DFT results

Crystal; Space group; Case; Method; Remark; Result; lab value
MnYb2Se4; I4_1/amd, no. 141; Bi-on-Mn substitution, on 1 of 4 sublattice sites; PBEsol+SOC; "doubtful; 4f moments left out"; "electronic DOS in a window of about ±0.4 eV centered on the Fermi energy 0.232 states/eV per atom; total magnetization of the cell 14.49 Bohr magnetons; largest single-site spin moment (m_max) 4.148 Bohr magnetons; magnitude of the largest atomic orbital magnetic moment 0.036 Bohr magnetons"; -
Cu3AsS4; P-43m, no. 215; neutral K in an interstitial position, 32-atom supercell; PBEsol; -; electronic DOS in a window of about ±0.4 eV centered on the Fermi energy 0.388 states/eV per atom; -
Hf3Zr3ZnBi2; P31m; -; r²SCAN+SOC; -; electronic DOS in a window of about ±0.4 eV centered on the Fermi energy 0.572 states/eV per atom; -
Zn2Mg2SrGe2; R-3m, no. 166; Ga-on-Ge substitution, on 1 of 8 sublattice sites; PBEsol; -; electronic DOS in a window of about ±0.4 eV centered on the Fermi energy 0.266 states/eV per atom; -
bcc Cr; -; substitutional Pt atom, on 1 of 32 sublattice sites; SOGGA; doubtful: the run may have ended in a false, metastable or unconverged electronic or spin state; "electronic DOS in a window of about ±0.4 eV centered on the Fermi energy 0.867 states/eV per atom; total magnetization of the cell 0.000 Bohr magnetons; largest single-site spin moment (m_max) 0.000 Bohr magnetons"; -
Ta2Si3Ge; Amm2, no. 38; -; HSE06; -; "electronic DOS in a window of about ±0.4 eV centered on the Fermi energy 0.235 states/eV per atom; maximum phonon frequency at Γ (simulation cell) 344.6 cm^-1; E_mix (ref. TaGe2 and TaSi2, both I4/mmm) 14.45 meV per atom"; -
CuRh2Ge; Fm-3m, no. 225; neutral vacancy on the Ge sublattice, 32-atom supercell; HSE06; -; electronic DOS in a window of about ±0.4 eV centered on the Fermi energy 0.403 states/eV per atom; -
FeCuSr2O3S; P4/nmm, no. 129; -; LDA; -; "electronic DOS in a window of about ±0.4 eV centered on the Fermi energy 0.430 states/eV per atom; spin polarization near the Fermi level -59.22 %; largest single-site spin moment (m_max) 3.385 Bohr magnetons"; ordered moment 3.42 μB (for Fe, 1.5 K, neutron powder diffraction)
ZnPd9Zr2; P4/mmm, no. 123; Ti-on-Zr substitution, on 1 of 4 sublattice sites; LDA; -; electronic DOS in a window of about ±0.4 eV centered on the Fermi energy 0.526 states/eV per atom; -
PdCu4Sb; F-43m; neutral Sb-on-Pd antisite, 24-atom cell; HSE06; -; electronic DOS in a window of about ±0.4 eV centered on the Fermi energy 0.213 states/eV per atom; -
α-AuTi; -; Na-on-Ti substitution, on 1 of 16 sublattice sites; HSE12; -; electronic DOS in a window of about ±0.4 eV centered on the Fermi energy 0.418 states/eV per atom; -
SnIr; P-3m1, no. 164; Y-on-Ir substitution, on 1 of 18 sublattice sites; PBEsol; -; electronic DOS in a window of about ±0.4 eV centered on the Fermi energy 0.442 states/eV per atom; -